Simulation summary

DFT-LDA run on D03 Fe3Ge, (110) in-plane biaxial strain of +3%, no out-of-plane cell relaxation finished: density of states within about 0.2 eV of the Fermi level = 0.955 states/eV per atom, mean Fermi velocity = 2.701 10⁵ m/s, spin polarisation near the Fermi level = -22.81 %, largest spin moment on one atom = 2.536 μB [measured: unstrained Fe3Ge (Pm-3m): ordered moment 2.2 μB (for Fe, magnetization and Mossbauer spectroscopy)]
r²SCAN run on B2Al4AsSb5 (P3m1), +2.25% shear strain between [0001] and [1-100] (remark: without LO-TO splitting) finished: highest zone-center phonon frequency = 545 cm⁻¹
r2SCAN+rVV10 run on NbCu5 (Cmmm, orthorhombic) finished: calculated band gap = 0.00 eV
r2SCAN0 run on Sr2Ag2PAs (P-6m2, hexagonal), 2 GPa finished: calculated band gap = 1.68 eV
SCAN run on MgYAgAu (I4/mmm, tetragonal) finished: volume = 20.0 Å³ per atom
GGA-PBEsol run on WPt (Amm2, orthorhombic) finished: lowest optical phonon at the zone centre (negative if imaginary) = 116.1 cm⁻¹
DD-PBE0 run on Zr2PtS4Se2 (P3m1, trigonal) finished: calculated band gap = 0.80 eV
vdW-DF2 run on Sr2Au4ZnAgAl4 (C2/m, monoclinic) finished: formation energy = -0.58 eV per atom
r2SCAN50 run on ZnCd3S2Te2 (Cm, monoclinic) finished: calculated band gap = 3.74 eV
r²SCAN run on TiNbP2 (P-3m1, trigonal), at the lattice parameters of TiWP2 finished: density of states within about 0.2 eV of the Fermi level = 0.634 states/eV per atom, mean Fermi velocity = 3.357 10⁵ m/s, Drude plasma energy (mean over directions) = 4.083 eV, Drude plasma energy (in the basal plane) = 4.149 eV, Drude plasma energy (along c) = 3.946 eV, resistivity times mean free path, ρλ (in the basal plane) = 12.84 10⁻¹⁶ Ω m²
GAM run on PbCdSn2Se4 (P2/m), +1.5% uniaxial strain along [100] finished: volume = 30.0 Å³ per atom
HSEsol run on Ba2P (Fm-3m, cubic) finished: density of states within about 0.2 eV of the Fermi level = 0.462 states/eV per atom, mean Fermi velocity = 5.113 10⁵ m/s
GGA-PBEsol run on LiAgZnSiSe4 (I-4, tetragonal) (remark: doubtful) finished: mean electronic relative permittivity = 6.978, long-wavelength refractive index (mean over directions) = 2.642
r²SCAN run on PtPd5As (P4/mmm, tetragonal) finished: resistivity at 300 K = 11.6 μΩ cm
HSE run on Zr2TiS5Se (Cm, monoclinic) finished: calculated band gap = 1.19 eV
r²SCAN run on ordered Pt5Si0.5Ge0.5 (P-1, triclinic) (remark: without LO-TO splitting) finished: highest zone-center phonon frequency = 416 cm⁻¹